rock-salt ZnS [Fm-3m] by rVV10 (remark: without LO-TO splitting) => highest phonon wavenumber at q = 0 (without LO–TO splitting) 33 1/cm [measured: ZnS (F-43m): highest zone-centre phonon = 277 cm⁻¹ (Raman scattering at room temperature)]
orthorhombic ordered Sr1.5Ca0.5SO [Cmmm] by MACE-MPA-0+D3(BJ) (machine-learned potential) (remark: doubtful: the cell and its end members may not have kept one structure) => alloy formation enthalpy from the Cmmm parent compounds Sr3CaO4 and Sr3CaS4 246.3 meV atom⁻¹
tetragonal K2TeBr4I2 [I4/m] by GGA-PBEsol => volume per atom 35.6 A^3/atom
orthorhombic Hf2ZrAl3 [Cmmm] by HISS (remark: without LO-TO splitting) => highest phonon wavenumber at q = 0 (without LO–TO splitting) 312 1/cm
hexagonal ordered Hf0.5Zr1.5NbN3 [P-6m2] by r²SCAN+SOC => electronic DOS in a window of about ±0.4 eV centered on the Fermi energy 0.340 states/eV per atom
Ge5Si2C [Cmm2], at 8 GPa by r²SCAN => electronic DOS in a window of about ±0.2 eV centered on the Fermi energy 0.040 states/eV per atom
orthorhombic FrNa3I4 [Cmmm] by GGA-PBEsol => static dielectric constant ε_0 13.9
rhombohedral ordered Zn0.4Cd0.6S0.6Te0.4 [R3m] by r²SCAN (remark: without LO-TO splitting) => highest phonon wavenumber at q = 0 (without LO–TO splitting) 315 1/cm
tetragonal Ti4FeS4 [I4/m] by GGA-PBEsol => calculated bandgap energy 0.00 eV
beta-TeO3, -3% biaxial strain in the (0001) plane by PET-MAD-S 1.6+D3(BJ) (machine-learned potential) => isotropic average of the lattice thermal conductivity tensor at 300 K 70.99 W m⁻¹ K⁻¹, κ_lat ⊥ c at 300 K 60.49 W m⁻¹ K⁻¹, κ_ph ∥ c at 300 K 91.98 W m⁻¹ K⁻¹, κ_l,avg (300 K, no isotope scattering) 74.41 W m⁻¹ K⁻¹
tetragonal Mg2Y6Ga3Si [I4mm], -2.4% biaxial strain in the (001) plane by GGA-PBEsol (remark: without LO-TO splitting) => highest phonon wavenumber at q = 0 (without LO–TO splitting) 248 1/cm
Li2GaRhO4 [P2/m] by N12 (remark: doubtful: it includes the strain energy of another functional's geometry) => formation energy from the elements -1.60 eV per atom
hexagonal Ti6HfAl [P-6m2] by r²SCAN => electronic DOS in a window of about ±0.2 eV centered on the Fermi energy 0.814 states/eV per atom
hexagonal CsMgI3 [P63/mmc] by PET-OMat-S (machine-learned potential) => min. optical phonon freq. at Γ (imag. as negative) 10.89 1/cm
rhombohedral Lu2N [R-3m] by rVV10 => min. optical phonon freq. at Γ (imag. as negative) 34.34 1/cm
hexagonal BAs [P63/mmc] by DFT-LDA => formation energy from the elements 0.95 eV per atom
tetragonal MgAgCu2 [P4/mmm] by SCAN => formation energy from the elements -0.05 eV per atom
cubic Li2O [Fm-3m], +4.5% uniaxial strain along [001] by PET-OMAD-S (machine-learned potential) => strain energy 9.904 meV atom⁻¹, uniaxial stress (tension positive) 8.753 GPa
Hf2SnN [P63/mmc], on the lattice of Hf2GeN by r²SCAN => electronic DOS in a window of about ±0.2 eV centered on the Fermi energy 0.348 states/eV per atom
trigonal TiRuCN [P-3m1] by r²SCAN-L => formation energy from the elements -0.30 eV per atom
cubic Ru2CuAl [Fm-3m] by OFR2 => volume per atom 12.9 A^3/atom
orthorhombic CdZn2O3 [Cmc21] by GGA-PBEsol => min. optical phonon freq. at Γ (imag. as negative) 44.37 1/cm, isotropic average of the lattice thermal conductivity tensor at 300 K 9.799 W m⁻¹ K⁻¹, κ_l,avg (300 K, no isotope scattering) 10.28 W m⁻¹ K⁻¹
trigonal ZrSn2S2Se4 [P3m1] by rVV10 => hole effective mass (harmonic mean over directions) 0.864 m₀, shear modulus (VRH average) 18.76 GPa, VRH Young's modulus 47.78 GPa, C11 104.5 GPa, C12 28.20 GPa
tetragonal CuAgCoBr4 [I-4], -1.5% uniaxial strain along [110] by DFT-LDA => net spin moment 0.43 μB/atom
tetragonal Lu2CrO6 [I-42m], +4.5% shear strain between [110] and [001] by HSE => calculated bandgap energy 3.56 eV
tetragonal LuScV2O8 [I-4m2] by r²SCAN => volume per atom 12.2 A^3/atom
tetragonal MgTl2SiTe4 [I-42m] by PET-OMat-S (machine-learned potential) => bulk modulus 20 GPa
tetragonal CuAl3As2Se2 [P-4m2] by GGA-PBEsol => min. optical phonon freq. at Γ (imag. as negative) 56.23 1/cm
MnGe [P213], at 15 GPa by HSE => net spin moment 1.50 μB/atom [measured: MnGe (B20, P213) at ambient pressure: saturation moment per atom = 0.95 μB (in a saturating field, 5 K, approximate; field-induced technical saturation above about 13 T, helimagnet, magnetization curves)]
rhombohedral ordered In0.2Ga0.8P0.6Sb0.4 [R3m], on the lattice of InGa4As3Sb2 by r²SCAN => min. optical phonon freq. at Γ (imag. as negative) 40.79 1/cm
rhombohedral Cd7Se5Te2 [R3m] by PET-OMat-S+D3(BJ) (machine-learned potential) => bulk modulus 46 GPa
monoclinic HfZrTiS2Se4 [Cm] by r²SCAN+D3(BJ) => calculated density 5.513 g cm⁻³, average nearest-neighbour interatomic distance 2.555 Å, lattice constant a 19.02 Å, b-axis lattice constant 3.661 Å, c-axis lattice parameter 6.036 Å, angle between the a and c axes of the conventional cell 90.12 °